Calculations on Ni3CuAl4 [No. 123] with PBEsol yield a cell volume per atom of 12.0 Å³ per atom.

Calculations on ScInW2N6 [No. 6] (-3% isotropic strain within the (100) plane) with vdW-DF3-opt2 yield a cell volume per atom of 13.8 Å³ per atom.

Calculations on BaSnBiTaO6 [No. 8] with SevenNet-0 (machine-learned potential) yield a cell volume per atom of 16.5 Å³ per atom.

With mBEEF, we obtain for MgCd2Be2Te5 [No. 119] a cell volume per atom of 29.4 Å³ per atom.

Calculations on Al2CO [No. 115] (+1% isotropic strain within the (001) plane) with LDA yield a cell volume per atom of 10.9 Å³ per atom.

With r²SCAN, we obtain for MgSc2Zr [P4mm] a cell volume per atom of 23.7 Å³ per atom.

Calculations on CsVOBrCl3 [No. 1] (-2% isotropic strain within the (100) plane) with r²SCAN yield a cell volume per atom of 28.6 Å³ per atom.

Calculations on InN with vdW-DF2 yield a cell volume per atom of 17.1 Å³ per atom. When InN (P63mc) is measured, the volume is 15.39 Å³/atom (diffraction).

Calculations on MgZn3Se2Te2 [No. 156] (-3.6% isotropic strain within the (0001) plane) with r2SCAN+D3(BJ) yield a cell volume per atom of 25.0 Å³ per atom.

Calculations on NbSe2IBr [P-1] with rVV10 yield a cell volume per atom of 28.6 Å³ per atom.

Calculations on Ag3Au3TaNbS8 [C222] with r²SCAN yield a cell volume per atom of 26.9 Å³ per atom.

With PBEsol, we obtain for CsNaO2Cl [No. 8] a cell volume per atom of 22.5 Å³ per atom.

Calculations on In4Al3As2Sb5 [No. 160] (+3% uniaxial strain parallel to [0001]) with MACE-MPA-0 (machine-learned potential) yield a cell volume per atom of 31.9 Å³ per atom.

Calculations on FeCo2AlC [P4/mmm] (-1% biaxial strain in the (100) plane) with r²SCAN yield a cell volume per atom of 10.4 Å³ per atom.

With HSE06, we obtain for BeCdSeTe [No. 25] (+1% isotropic strain within the (100) plane) a cell volume per atom of 25.6 Å³ per atom.

Calculations on MgZrN2 [R-3m] (-2% biaxial strain in the (0001) plane) with PBEsol yield a cell volume per atom of 11.0 Å³ per atom.